crystal, space group, system, functional, result, measured
SiBr2Cl, "C2/m, monoclinic", -, HSE06, calculated energy band gap 5.40 eV, -
ErNiSi3, Cmmm, -, r2SCAN, volume per atom 15.9 Å³/atom, "volume = 16.12 Å³/atom (295 K, diffraction)"
β-KBiS2, -, -, "the study of doping limits (r2SCAN, against HSE06's band edges)", "n-type Fermi-level pinning position below the conduction band edge 0.13 eV; p-type Fermi-level pinning energy above the valence-band maximum 0.73 eV; max(n-type doping limit below CBM, p-type doping limit above VBM) 0.73 eV", -
Co2CuGe2, "Pnma, orthorhombic", -, r2SCAN, ρ_calc 8.47 g cm⁻³; E_hull (compound itself excluded from the hull) 127 meV atom⁻¹; cohesive energy per atom 4.18 eV/atom; density of states at the Fermi level 0.44 per eV per atom, -
tetragonal Mo5Si3, I4/mcm, "(001) surface, slab: large", "BEEF-vdW, on RPBE's structures", "ΔE_ads of H* (DFT, BEEF-vdW) -0.67 eV; ΔE_ads of Cl* (DFT, BEEF-vdW) -2.02 eV; hydrogen adsorption energy minus chlorine adsorption energy with the BEEF-vdW functional 1.35 eV", -
MgGeTeO6, "P312, trigonal", -, HSE06, calculated energy band gap 4.73 eV, -
Li2MnI6, "R-3, rhombohedral", -, r2SCAN+rVV10, magnetic moment 0.33 Bohr magnetons per atom, -
Ag2MgSiTe4, "I-42m, tetragonal", -, "the study of doping limits (r2SCAN, against HSE06's band edges)", n-type Fermi-level pinning position below the conduction band edge 0.89 eV; p-type Fermi-level pinning energy above the valence-band maximum 0.05 eV, -
chalcopyrite AgAlS2, "I-42d, tetragonal", -, r2SCAN, volume per atom 21.2 Å³/atom, volume = 20.80 Å³/atom (diffraction)
V4Cr5, I4/mmm, -, r2SCAN, ρ_calc 6.71 g cm⁻³; E_hull (compound itself excluded from the hull) 28 meV atom⁻¹; cohesive energy per atom 3.99 eV/atom; density of states at the Fermi level 0.91 per eV per atom, -
BiSc4Te3, "I4/mmm, tetragonal", (100) surface, r2SCAN+rVV10, γ_surf 0.58 J/m2, -
Lu2CTe, "P63/mmc, hexagonal", (10-12) surface, r2SCAN+rVV10, γ_surf 1.23 J/m2, -